DFT results

Q: What does r2SCAN+U give for tripotassium hexafluoronickelate (P4/m)?
A: The volume is 15.8 Å³ per atom.

Task: estimate the r2SCAN result for KPtTl (Pnma).
Answer: volume 26.1 Å³ per atom

Q: What does PBEsol give for Co3In2Sn (P6/mmm)?
A: The volume is 16.6 Å³ per atom.

Task: estimate the r2SCAN+U result for MgMn2ReO6 (R3).
Answer: volume 11.0 Å³ per atom

Task: estimate the PBE result for CaGaN (P4/nmm).
Answer: volume 16.2 Å³ per atom
Experimentally, it has a volume of 16.05 Å³/atom (diffraction).

Task: estimate the r2SCAN result for beta-manganese(II) tetraborate.
Answer: volume 7.8 Å³ per atom

Task: estimate the r2SCAN+rVV10 result for Li2EuIn2Ge2 (R-3m).
Answer: volume 20.9 Å³ per atom

Task: estimate the r2SCAN result for ZrTa2Ni9 (I4/mmm).
Answer: volume 12.3 Å³ per atom

Task: estimate the r2SCAN result for BaCuF4 (Cmc2_1).
Answer: volume 14.4 Å³ per atom
As measured, it has a volume of 14.46 Å³/atom (diffraction).

Q: What does PBE give for Cs3NaTe (Cmc2_1)?
A: The volume is 68.1 Å³ per atom.

Task: estimate the r2SCAN result for Cs3LiSn4 (Cmcm).
Answer: volume 48.1 Å³ per atom

Task: estimate the HSEsol result for ordered AlAs0.25P0.75 (I-42m).
Answer: volume 20.8 Å³ per atom